Formula & Symmetry & Case & experimental value & Functional & Remark & Result \\
\hline
triclinic ordered Mg$_{0.5}$Cd$_{0.5}$Mn$_{2}$SSe$_{2}$ & #1 & - & - & PBEsol+DMFT & not the ground state & computed band gap 2.19 eV \\
hexagonal MoAu$_{5}$ & #189 & - & - & PBEsol & - & atomic volume 16.7 Å^3/atom \\
tetragonal Ru$_{8}$Ga & #139 & - & - & HSEsol & - & atomic volume 13.2 Å^3/atom \\
RbKCdTe & F-43m & - & - & PBEsol & - & E$_{form}$ -0.56 eV atom⁻¹ \\
Ag & Fm-3m & +0.75% biaxial strain in the (111) plane & - & EAM (force field) & - & energy difference ΔE with respect to the unstrained lattice 1.135 meV/atom; average in-plane stress (σ$_{xx}$ + σ$_{yy}$)/2 (tensile > 0) 1.390 GPa \\
tetragonal Ag$_{8}$Zr & #139 & - & - & SevenNet-l3i5 (machine-learned potential) & - & atomic volume 18.7 Å^3/atom \\
monoclinic Ni$_{3}$Ag$_{6}$In$_{2}$ & #12 & - & - & PBEsol & - & θ$_{D}$ from elastic constants 245.9 K \\
rhombohedral BaCaPCl & #160 & - & - & LDA & - & computed minimum direct band gap 1.327 eV \\
Cd2ZnWO6 & P21/c & +3% shear strain between [001] and [010] & - & PBEsol & - & computed band gap 2.32 eV \\
hexagonal Co$_{2}$Au$_{2}$CuSb & #187 & - & - & HSE06 & - & computed band gap 0.00 eV \\
rhombohedral ordered Cd$_{0.875}$Hg$_{0.125}$S$_{0.875}$Se$_{0.125}$ & #160 & [0001] axis strained uniaxially by -1% & - & Stillinger-Weber (force field) & - & energy difference ΔE with respect to the unstrained lattice 0.829 meV/atom; axial stress under uniaxial loading (tensile positive) -1.050 GPa \\
monoclinic ordered VZrSe$_{3.5}$Te$_{0.5}$ & #6 & - & - & rev-vdW-DF2 & - & net spin moment 0.19 Bohr magnetons per atom \\
CaZrN2 & R-3m & on the lattice of SrZrN2 & - & BEEF-vdW & - & wavenumber of the lowest-lying optical phonon at the Brillouin zone centre (negative if imaginary) -95.39 cm-1 \\
monoclinic ScBi$_{3}$Ru$_{2}$O$_{9}$ & #12 & at a pressure of 10 GPa & - & HSE06 & - & net spin moment 0.14 Bohr magnetons per atom \\
Ru2Te & P63/mmc & - & - & MS0 & - & E$_{form}$ 0.34 eV atom⁻¹ \\
tetragonal Sr$_{2}$MgAg$_{4}$Ga$_{3}$ & #115 & - & - & r2SCAN & - & near-Fermi-level density of states (DOS, window half-width ≈ 0.2 eV) 0.497 states/eV per atom \\
monoclinic AsS & #15 & at a pressure of 3 GPa & - & r2SCAN+D3(BJ) & doubtful & average electron effective mass 0.68 mₑ \\
monoclinic Ca$_{3}$MgMo$_{4}$O$_{16}$ & #5 & - & - & r2SCAN & - & E$_{form}$ -2.66 eV atom⁻¹ \\
cubic Rb$_{2}$CaHgF$_{6}$ & #225 & - & - & PBEsol & without LO-TO splitting & highest phonon wavenumber at q = 0 (without LO–TO splitting) 483 cm-1 \\
HfS2 & Pnma & - & - & PET-MAD-S 1.6 (machine-learned potential) & - & atomic volume 17.5 Å^3/atom \\
cubic K$_{2}$SnCl$_{6}$ & - & - & volume 27.64 Å³/atom (diffraction) & PET-MAD-S 1.6 (machine-learned potential) & - & atomic volume 27.8 Å^3/atom \\
hexagonal Sc$_{3}$Sb$_{2}$Te & #194 & [1$\bar{1}$00] axis strained uniaxially by -1% & - & PBEsol & - & near-Fermi-level density of states (DOS, window half-width ≈ 0.4 eV) 0.407 states/eV per atom; energy difference ΔE with respect to the unstrained lattice 0.649 meV/atom; axial stress under uniaxial loading (tensile positive) -0.791 GPa \\
rhombohedral YIn$_{5}$AlN$_{7}$ & #160 & under biaxial strain of -1% in the (0001) plane & - & PET-OMAD-S (machine-learned potential) & - & energy difference ΔE with respect to the unstrained lattice 2.943 meV/atom; average in-plane stress (σ$_{xx}$ + σ$_{yy}$)/2 (tensile > 0) -3.937 GPa \\
gamma-Ba$_{4}$Ta$_{2}$O$_{9}$ & #176 & - & a = 6.189, c = 16.128 Å (diffraction) & HSE06 & - & length of lattice vector a 6.093 angstrom; unit cell dimension c 16.51 angstrom; density ρ 6.604 g cm⁻³; mean nearest-neighbour (NN) spacing 2.148 angstrom; shortest center-to-vertex distance in the Ta coordination polyhedron 1.891 angstrom; maximum first-shell bond length around tantalum 1.891 angstrom \\